First-principles data

Task: estimate the G0W0@r2SCAN result for CeK2O8P2 [I41/amd, tetragonal] (on the r2SCAN structure).
Answer: calculated direct gap Eg^dir 3.74 eV
When CeK2O8P2 (P21/c) is measured, the band gap is 2.46 eV (optical absorption).

Q: What does MS2 give for NaInTe2 (sodium indium telluride) [I4/mcm, tetragonal]?
A: The calculated energy band gap is 0.92 eV.

Task: estimate the r2SCAN+SOC result for Sc4Co2Ru [R-3m].
Answer: magnetic anisotropy constant K 0.15 MJ/m³ and magnetocrystalline anisotropy energy 0.055 meV per magnetic atom

Task: estimate the r2SCAN meta-GGA result for In12Sn3Sb (indium tin antimonide) [P4/mmm, tetragonal].
Answer: energy above hull (E_hull) 101 meV/atom

Q: What does r2SCAN meta-GGA give for the Sm-Mg-Co compound Sm4Mg3Co2 [P2/m, monoclinic]?
A: The heat of formation is -0.08 eV/atom.

Task: estimate the r2SCAN meta-GGA result for Au-197 Moessbauer spectrometry of Ca-Pd-Au compound Ca3Pd8Au [R3m, rhombohedral].
Answer: Au quadrupole splitting -0.24 mm/s, zz component of the Au electric-field-gradient tensor in its principal axis system -2.31 ×10²¹ V/m² and electric field gradient asymmetry η at the gold nucleus 0.00

Q: What does r2SCAN+rVV10 with HSE06 band edges give for I41/a BaMoO4(112) on R-3m TlBiS2(0001) (remark: this method missed its lab check)?
A: The conduction band offset Ec(BaMoO4) − Ec(TlBiS2) is 1.41 eV.

Task: estimate the r2SCAN meta-GGA result for a chemically disordered alloy of Al0.933Co0.067P [F-43m, cubic].
Answer: heat of formation -0.67 eV/atom

Q: What does r2SCAN meta-GGA give for the Pt-Ni-Al compound Pt2NiAl [Cmmm, orthorhombic]?
A: The zz component of the Pt electric-field-gradient tensor in its principal axis system is 15.9 ×10²¹ V/m², the electric field gradient asymmetry η at the platinum nucleus is 0.47 and the electric field gradient asymmetry η at the nickel nucleus is 0.27.

Q: What does r2SCAN meta-GGA give for Ca3Ir7B2 (calcium iridium boride) [R-3m, rhombohedral]?
A: The zz component of the B electric-field-gradient tensor in its principal axis system is -0.60 ×10²¹ V/m².

Task: estimate the r2SCAN meta-GGA result for the Ta-Ni-Ir compound TaNi2Ir [Amm2, orthorhombic].
Answer: zz component of the Ir electric-field-gradient tensor in its principal axis system 17.3 ×10²¹ V/m², electric field gradient asymmetry η at the iridium nucleus 0.09, magnitude of e²qQ/h at the Ir site 342 MHz and highest ν_NQR(Ir) 171 MHz

Task: estimate the r2SCAN shifted to the HSE06 gap result for K2SeCl2F4 [I4/mmm].
Answer: Abbe number Vd 13

Q: What does r2SCAN meta-GGA give for the 197Au Mössbauer spectrum of Ta3Nb2Au [P4/mmm]?
A: The Au quadrupole splitting is -1.82 mm/s, the zz component of the Au electric-field-gradient tensor in its principal axis system is -17.2 ×10²¹ V/m² and the electric field gradient asymmetry η at the gold nucleus is 0.00.

Task: estimate the r2SCAN+rVV10 result for Pm-3m RuAl(110) on R-3m LaSb5O12(10-14) (remark: this method failed a lab check: work of separation).
Answer: work of separation W_sep 2.02 J m⁻²

Q: What does r2SCAN+rVV10 give for orthorhombic AlO2H(100) with a cubic BP(100) overlayer?
A: The minimum atom–atom distance between film and substrate is 1.42 angstrom and the interfacial dipole shift is 2.35 eV.

Task: estimate the r2SCAN meta-GGA result for Au-197 Moessbauer spectrometry of K-Au-In compound KAuIn3 [I4mm, tetragonal].
Answer: Au quadrupole splitting -0.60 mm/s, zz component of the Au electric-field-gradient tensor in its principal axis system -5.69 ×10²¹ V/m² and electric field gradient asymmetry η at the gold nucleus 0.00

Q: What does r2SCAN meta-GGA give for Os-189 Moessbauer spectrometry of OOsPPr [P4/nmm, tetragonal]?
A: The e²qQ for Os is 15.59 mm/s, the zz component of the Os electric-field-gradient tensor in its principal axis system is 21.9 ×10²¹ V/m² and the electric field gradient asymmetry η at the osmium nucleus is 0.00.

Task: estimate the r2SCAN+SOC result for the Mg-Nb-Ni compound Mg2NbNi9 [P4/mmm, tetragonal].
Answer: magnetic anisotropy constant K 0.12 MJ/m³ and magnetocrystalline anisotropy energy 0.028 meV per magnetic atom

Q: What does r2SCAN+rVV10 give for cubic BP(111)A with a SiC(111)B (F-43m) overlayer, lattice match 3?
A: The potential step due to the interface dipole is -0.40 eV.

Q: What does r2SCAN with HSE06 band edges give for a substitutional Cl impurity at the O site in ordered W0.5Mo0.5O3 [Amm2, orthorhombic] (site 4e at 0.5 0.24 0.34, in the growth that favours it most) (remark: further charges may be stable)?
A: The formation energy for EF in the middle of the band gap is 0.41 eV.

Q: What does r2SCAN+rVV10 give for a neutral vacant Si site in stannite-type Cu2HgSiTe4 (Si-rich) (remark: ends as Cu on Si's site, 4.2 Å from a vacancy of Cu)?
A: The total magnetic moment change ΔM is 0.0 Bohr magnetons.

Q: What does r2SCAN+rVV10 and r2SCAN give for Al2MgSe3Te [P1, triclinic]?
A: The polaron effective mass mp* (holes) is 1.6 m_e.

Task: estimate the r2SCAN with HSE06 band edges result for a substitutional Mn impurity at the Y site in SrY2O4 (strontium yttrium oxide) [Cmcm, orthorhombic] (remark: further charges may be stable).
Answer: (+/2+) CTL above the VBM 0.52 eV, (+/2+) CTL below the CBM 4.18 eV, (0/+) CTL above the VBM 2.00 eV and (0/+) CTL below the CBM 2.70 eV

Q: What does r2SCAN meta-GGA give for 6H-Ba3GdO9Ru2?
A: The MFA critical temperature Tc is 413 K and the paramagnetic Curie–Weiss temperature is -18 K.

Task: estimate the r2SCAN meta-GGA result for Fe4Rh2Pd2Pt [C2/m].
Answer: electric field gradient asymmetry η at the rhodium nucleus 0.73

Q: What does G0W0@r2SCAN give for kesterite Cu2S4SnZn (on the r2SCAN structure)?
A: The calculated direct gap Eg^dir is 1.18 eV.

Q: What does r2SCAN meta-GGA give for Be3Zr/SiO2 (remark: a learned potential made the glass)?
A: The ideal work of separation with unrelaxed surfaces is 2.394 J m⁻².

Q: What does r2SCAN shifted to the HSE06 gap give for K3Np2TiS6 (potassium neptunium titanium sulfide) [C2/m, monoclinic]?
A: The direct optical absorption coefficient α at λ = 589 nm is 14 per μm.

Q: What does r2SCAN meta-GGA give for Ir-193 Moessbauer spectrometry of Rh-Ir-Pt compound Rh4IrPt7 [P-3m1, trigonal]?
A: The Ir quadrupole splitting is 0.20 mm/s.

Task: estimate the r2SCAN+rVV10 result for rhombohedral NaErS2(0001) with a cubic BAs(111)B overlayer.
Answer: interfacial dipole shift 2.28 eV

Task: estimate the r2SCAN+rVV10 result for Ba4As2Cl [R-3m].
Answer: density of states at the Fermi level 0.12 per eV per atom and γ_band 2.03 mJ/(mol K²)

Q: What does r2SCAN+rVV10 shifted to the HSE06 gap give for C32H16Cl2N8Sn [P-1, triclinic]?
A: The direct optical absorption coefficient α at λ = 589 nm is 0.00 per μm and the ideal PCE at 0.5 μm absorber thickness (direct transitions only) is 21.7 %.